Calculated properties

crystal, space group, case, method, remark, result, measured
triclinic NbLiOH3, P-1, -, SevenNet-l3i5 (machine-learned potential), -, ΔEf -0.63 eV per atom, -
hexagonal CoTi, P-6m2, -, DFT-PBEsol, -, ΔEf -0.04 eV per atom, "CoTi (Pm-3m): formation enthalpy = -82.6 kJ/mol (298 K, direct synthesis calorimetry)"
TlAlO2, Fd-3m, -, PET-OMAD-S (machine-learned potential), -, mean atomic volume 16.0 Å3/atom, TlAlO2 (R-3m): volume = 14.90 Å³/atom (diffraction)
rock salt InN, Fm-3m, "uniaxial [001] strain of +1.5%, laterally clamped", DFT (r2SCAN), without LO-TO splitting, maximum zone-center phonon frequency (no LO-TO splitting) 288 1/cm, "InN (F-43m): highest zone-centre phonon = 457 cm⁻¹ (film, Raman scattering)"